Calculated properties

| Formula | Space group | Case | Method | Result | measured |
|---|---|---|---|---|---|
| molybdenite (MoS2) | P6_3/mmc, #194 | - | rev-vdW-DF2 | a-axis length 3.167 angstrom; lattice parameter c 12.33 angstrom | a = 3.15, c = 12.39 Å (hexagonal P63/mmc) |
| TiPtSi | Pnma | - | PBEsol | a-axis length 6.302 angstrom; unit-cell parameter b 3.780 angstrom; lattice parameter c 7.326 angstrom | a = 6.336, b = 3.802, c = 7.337 Å (powder XRD, on the paper's own axes) |
| M-type LuTaO4 | C2/c | - | PBE | a-axis length 6.921 angstrom; unit-cell parameter b 10.85 angstrom; lattice parameter c 5.029 angstrom; crystal density 9.811 g/cc; mean nearest-neighbour distance 1.957 angstrom; β angle of the conventional unit cell 131.2 degrees | LuTaO4 (phase not stated): density = 9.75 g/cm³ |
| In2Al2AsSb3 | Pmm2, #25 | point defect Mg_In (next to 2 As and 2 Sb), 1/8 substitution | PBEsol | a-axis length 4.325 angstrom; unit-cell parameter b 4.412 angstrom; lattice parameter c 12.58 angstrom; average distance from the dopant site to its 4 nearest neighbors 2.698 angstrom; relative change in volume per atom -0.467 % | - |
| rutile WO2 | P42/mnm | - | PBEsol | a-axis length 4.955 angstrom; lattice parameter c 2.670 angstrom; crystal density 10.94 g/cc; mean nearest-neighbour distance 1.964 angstrom; minimum atomic pair distance r_min 1.964 angstrom | WO2 (MoO2 type, monoclinic, P21/c): density = 10.82 g/cm³ (X-ray) |
| YSc2InN4 | P2/m, #10 | - | r²SCAN | a-axis length 5.665 angstrom; unit-cell parameter b 3.296 angstrom; lattice parameter c 5.725 angstrom; crystal density 5.771 g/cc; mean nearest-neighbour distance 2.292 angstrom; mean nearest-neighbour (NN) distance of yttrium for a coordination number of 6 2.376 angstrom | - |
| ordered TaAs0.5P0.5 | Imm2, #44 | - | PBE | a-axis length 3.379 angstrom; unit-cell parameter b 3.418 angstrom; lattice parameter c 11.59 angstrom | - |
| PbBi | Fm-3m, #225 | - | PBEsol | a-axis length 6.409 angstrom; crystal density 10.50 g/cc; mean nearest-neighbour distance 3.205 angstrom; minimum atomic pair distance r_min 3.205 angstrom | - |
| Ba2CdAs2 | Cmc2_1, #36 | - | PBEsol | a-axis length 4.556 angstrom; unit-cell parameter b 17.18 angstrom; lattice parameter c 8.033 angstrom; crystal density 5.674 g/cc; mean nearest-neighbour distance 2.929 angstrom; mean nearest-neighbour (NN) distance of cadmium for a coordination number of 4 2.802 angstrom | a = 4.592, b = 17.405, c = 8.053 Å (single crystal, single-crystal X-ray diffraction, on the paper's own axes) |
| CSiO4 | I4_1md, #109 | point defect Ga_C, x_Ga = 12.5% | r²SCAN | a-axis length 5.632 angstrom; lattice parameter c 7.533 angstrom; average distance from the dopant site to its 2 nearest neighbors 1.698 angstrom; relative change in volume per atom 5.232 % | - |
| Hf2Ti6CN7 | I4/mmm, #139 | - | PBEsol | a-axis length 6.088 angstrom; lattice parameter c 8.639 angstrom | - |
| Y2O3 | P-42_1c, #114 | - | PBEsol | a-axis length 7.729 angstrom; lattice parameter c 5.871 angstrom; crystal density 4.276 g/cc; mean nearest-neighbour distance 2.154 angstrom; minimum atomic pair distance r_min 2.149 angstrom | Y2O3 (Ia-3): density = 5.01 g/cm³ (theoretical density) |
| Mo2S2SeTe | P3m1 | - | r2SCAN+D3(BJ) | a-axis length 3.289 angstrom; lattice parameter c 12.96 angstrom | - |
| Zr4Al2CN | P-3m1, #164 | - | PBEsol | a-axis length 3.261 angstrom; lattice parameter c 14.34 angstrom | - |
| CdMnSe2 | C2/m | - | PBEsol | a-axis length 6.768 angstrom; unit-cell parameter b 3.870 angstrom; lattice parameter c 6.344 angstrom | - |
| InGa3N4 | P3m1 | - | r²SCAN | a-axis length 3.273 angstrom; lattice parameter c 10.73 angstrom | - |
| Mg2SnSiN4 | I-4, #82 | point defect C_N, 1/16 substitution | PBE | a-axis length 4.753 angstrom; lattice parameter c 8.934 angstrom; ⟨dNN⟩ at the dopant site 1.854 angstrom; relative change in volume per atom 1.115 % | - |
| Mn2TiSnO6 | R3, #146 | point defect Sc_Ti, 1/4 substitution | PBE | a-axis length 5.293 angstrom; lattice parameter c 14.42 angstrom; average distance from the dopant site to its 6 nearest neighbors 2.138 angstrom; relative change in volume per atom -0.034 % | - |
| HgZnSeS | R3m, #160 | - | PBE | a-axis length 4.117 angstrom; lattice parameter c 20.57 angstrom; crystal density 6.221 g/cc; mean nearest-neighbour distance 2.487 angstrom; mean nearest-neighbour (NN) distance of sulfur for a coordination number of 4 2.487 angstrom | - |
| ordered SnS1.5Te0.5 | P3m1, #156 | point defect As_S (site 2 of 3), 1/12 substitution | r2SCAN+D3(BJ) | a-axis length 3.765 angstrom; lattice parameter c 12.06 angstrom; average distance from the dopant site to its 3 nearest neighbors 2.674 angstrom; relative change in volume per atom -1.540 % | - |
| CuO | P42/mmc | - | PBEsol | a-axis length 2.893 angstrom; lattice parameter c 5.100 angstrom; crystal density 6.189 g/cc; mean nearest-neighbour distance 1.928 angstrom; minimum atomic pair distance r_min 1.928 angstrom | CuO (tenorite, C2/c): density = 6.5 g/cm³ (mineral specific gravity) |
| Mg5ZnO6 | Cmmm, #65 | - | r²SCAN | a-axis length 4.210 angstrom; unit-cell parameter b 12.63 angstrom; lattice parameter c 4.209 angstrom; crystal density 4.197 g/cc; mean nearest-neighbour distance 2.095 angstrom; minimum atomic pair distance r_min 2.084 angstrom | - |
| SrTiO3 | P4/mmm | Ta substituting for Ti, under -0.75% of biaxial strain in the (001) plane, 1 in 8 | PBEsol | a-axis length 3.867 angstrom; lattice parameter c 3.943 angstrom; average distance from the dopant site to its 6 nearest neighbors 1.961 angstrom; relative change in volume per atom 0.740 % | - |
| Li2Fe2PAs | P4mm | Co substituting for Fe, 1 in 8 | PBEsol | a-axis length 3.698 angstrom; lattice parameter c 5.924 angstrom; average distance from the dopant site to its 4 nearest neighbors 2.253 angstrom; relative change in volume per atom -0.101 % | - |
| 1T-TaS2 | - | - | PBE+D3(BJ) | a-axis length 3.329 angstrom; lattice parameter c 5.773 angstrom | a = 3.365 Å (1T) |
| HfZrS3Se | Pm, #6 | point defect Cl_S (site 3 of 3), 1/12 substitution | PBE+D3(BJ) | a-axis length 5.884 angstrom; unit-cell parameter b 3.635 angstrom; lattice parameter c 6.281 angstrom; average distance from the dopant site to its 3 nearest neighbors 2.689 angstrom; relative change in volume per atom -0.011 % | - |
| NbWSi4 | C2/m | - | PBEsol | a-axis length 8.614 angstrom; unit-cell parameter b 3.228 angstrom; lattice parameter c 6.465 angstrom; crystal density 7.751 g/cc; mean nearest-neighbour distance 2.631 angstrom; β angle of the conventional unit cell 111.9 degrees | - |
| GdB3O6 | C2/c | Y substituting for Gd, 1 in 4 | PBEsol | a-axis length 9.628 angstrom; unit-cell parameter b 8.005 angstrom; lattice parameter c 6.190 angstrom; average distance from the dopant site to its 10 nearest neighbors 2.487 angstrom; relative change in volume per atom -0.510 % | - |
| TaMoS4 | P-6m2, #187 | point defect As_S (next to 3 Ta), x_As = 25% | PBE+D3(BJ) | a-axis length 3.134 angstrom; lattice parameter c 12.71 angstrom; average distance from the dopant site to its 3 nearest neighbors 2.783 angstrom; relative change in volume per atom -0.110 % | - |
| tetragonal PbTiO3 | - | - | PBE | a-axis length 3.840 angstrom; lattice parameter c 4.767 angstrom | a = 3.903, c = 4.154 Å (tetragonal perovskite, 293 K) |
| zinc-blende AlP | F-43m, #216 | point defect As_P, 1/27 substitution | PBE | a-axis length 5.521 angstrom; average distance from the dopant site to its 4 nearest neighbors 2.450 angstrom; relative change in volume per atom 0.436 % | - |
| Mn3Co3Si2 | R-3m, #166 | - | PBE | a-axis length 3.969 angstrom; lattice parameter c 19.82 angstrom | - |